First-principles data

Compound; Space group; Case; Method; Remark; Result; experiment
PtCoAl; P63/mmc; -; MACE-MPA-0 (machine-learned potential); without LO-TO splitting; highest optical phonon frequency at Γ 336 1/cm; -
Pt₂Co₃Fe₃; Fmmm; (010) in-plane biaxial strain of -1.5%; DFT (r2SCAN); doubtful: it relaxed to a cell whose proportions differ from the given one's by over 8%; "D(E) averaged from about 0.2 eV below to about 0.2 eV above EF 0.617 states/eV per atom; spin polarization P close to the Fermi level -60.84 %; maximum site-projected spin moment 3.209 μ_B; ΔE vs. the undeformed cell 4.992 meV per atom; average in-plane stress (tensile positive) -4.455 GPa"; -
Cd2Be6S5Te3; P3m1; -; hybrid DFT (HSE06); -; computed minimum vertical band gap 0.609 eV; -
C₆H₄BrPO₂; P1; at 2 GPa; rVV10; -; mean atomic volume 12 Å3/atom; -
Pb2Cu2ZnO2S2; I4/mmm; -; DFT (PBEsol); without LO-TO splitting; highest optical phonon frequency at Γ 519 1/cm; -
PtCuO2; P2/m; -; hybrid DFT (HSE06); -; computed minimum vertical band gap 1.400 eV; -
MnGe3S2Te2; R-3m; -; MACE-MPA-0 (machine-learned potential); -; bulk elastic modulus 57 GPa; -
Ti3TaNb2GeSi2; Cm; -; PET-OMAD-S (machine-learned potential); -; "isotropic aggregate VS 3.212 km/s; Debye temperature from elastic wave velocities 426.2 K"; -
NiCoFe₅; Cm; -; WC; -; magnetization M 2.2 μ_B/atom; -
Al₂Ni₃Co; P4mm; -; MACE-MPA-0 (machine-learned potential); -; "single-crystal elastic constant C44 124.3 GPa; VRH Poisson's ratio 0.332; aggregate compressional wave velocity VP 5.846 km/s; isotropic aggregate VS 2.932 km/s; Debye temperature from elastic wave velocities 432.5 K"; -
ZnCuRuMg; Pmmm; (001) in-plane biaxial strain of +2.4%; vdW-DF2; -; mean atomic volume 16 Å3/atom; -
Be₂SnCdTe₄; C2; -; DFT (PBEsol); -; average of the 4 shortest interatomic distances from the Be site 2.440 Å; -
AlPd₃PtCo₃; C2/c; -; DFT (PBEsol); -; average of the 12 shortest interatomic distances from the Co site 2.645 Å; -
Ag₂Mo; Cmcm; -; DFT (PBEsol); -; D(E) averaged from about 0.2 eV below to about 0.2 eV above EF 0.891 states/eV per atom; -
GaInSSe₂; P3m1; using the InSbSSe₂ cell parameters; rev-vdW-DF2; -; D(E) averaged from about 0.2 eV below to about 0.2 eV above EF 0.329 states/eV per atom; -
ordered Mg₀.₅Zn₀.₅MoN₂; P3̄m1; [0001] axis strained uniaxially by -2.4%; PET-OMat-S (machine-learned potential); -; "ΔE vs. the undeformed cell 10.10 meV per atom; uniaxial stress σ (positive in tension) -13.69 GPa"; -
CaSnCd2O4; P1; -; DFT (LDA); doubtful: it includes the strain energy of another functional's geometry; relative energy vs. Pmm2 ordering -13.41 meV per atom; -
VLiSe₂; R3m; (0001) in-plane biaxial strain of -0.75%; M11-L; -; CBM effective mass 0.95 m_0; -
CdAgCsS₂; P2/c; -; DFT (r2SCAN); -; CBM effective mass 0.37 m_0; -
PdFeSb; P4/nmm; AFM ↑↓↑↓; DFT (LDA); -; magnetization M 0.0 μ_B/atom; -
CrWSi₃C₅; P3m1; using the WTiSi₃C₅ cell parameters; PBEsol+DMFT; -; "maximum long-time d-shell magnetic moment in the paramagnetic phase 1.479 μ_B; instantaneous d-shell moment (maximum over sites) 2.324 μ_B"; -
ordered Ba₀.₂₅Sr₀.₇₅O₂; Fmmm; [001] axis strained uniaxially by -1%; GW (G0W0 from r2SCAN); -; computed minimum vertical band gap 5.040 eV; -
Ag2GeS3; Cc; -3% biaxial strain in the (001) plane; DFT (r2SCAN); -; CBM effective mass 0.16 m_0; -
arsenic(III) sulfide; P1̄; (001) in-plane biaxial strain of +2%; HSE06+D3; -; computed band-gap energy 2.8 eV; unstrained As2S3 (amorphous): optical gap = 2.22 eV
Sn₃PdRh₂La₂; Amm2; (001) in-plane biaxial strain of +2%; DFT (r2SCAN); -; mean atomic volume 24 Å3/atom; -
SrHOBr; P6₃mc; -; DFT (r2SCAN); -; "harmonic average of the effective mass of holes over crystal directions 1.376 m_0; isotropic shear modulus μ (Hill approximation) 16.03 GPa; Young's modulus (Voigt–Reuss–Hill average) 42.05 GPa; single-crystal elastic constant C11 65.92 GPa; single-crystal elastic constant C12 30.46 GPa"; -
CuAg₄Br₅; R3m; -; DFT (LDA); -; computed minimum vertical band gap 0.561 eV; -
C₆H₈O₄; P1; (010) in-plane biaxial strain of +1.2%; SCAN+rVV10; doubtful; CBM effective mass 2.72 m_0; -
GaCu₆Sb; Pmm2; -; AM05; -; "D(E) averaged from about 0.2 eV below to about 0.2 eV above EF 0.265 states/eV per atom; isotropic shear modulus μ (Hill approximation) 50.24 GPa; Young's modulus (Voigt–Reuss–Hill average) 134.2 GPa; VRH Poisson's ratio 0.335; aggregate compressional wave velocity VP 4.737 km/s; isotropic aggregate VS 2.359 km/s"; -
nickel; -; -; DFT (PBEsol); -; "single-crystal elastic constant C12 183.1 GPa; single-crystal elastic constant C44 148.8 GPa; maximum site-projected spin moment 0.653 μ_B; VRH Poisson's ratio 0.296; aggregate compressional wave velocity VP 6.282 km/s; isotropic aggregate VS 3.383 km/s"; C12 = 147.3 GPa (fcc), C44 = 124.7 GPa (fcc), ordered moment = 0.6 μB (for Ni, reduced to saturation at 0 K), Poisson's ratio = 0.31 (293 K), longitudinal speed of sound = 5630 m/s (from measured elastic properties), transverse speed of sound = 2.96 km/s (polycrystal, 293 K)
C18H10Cl2N2O4; P21/c; -; rVV10; -; mean atomic volume 10 Å3/atom; volume = 10.73 Å³/atom (300 K, diffraction)
MgLa2ZrO6; R-3; +0.5% biaxial strain in the (0001) plane; DFT (r2SCAN); -; "harmonic average of the effective mass of holes over crystal directions 1.147 m_0; optical transition energy (median) 8.791 eV; ΔE vs. the undeformed cell 0.627 meV per atom; average in-plane stress (tensile positive) 1.752 GPa"; -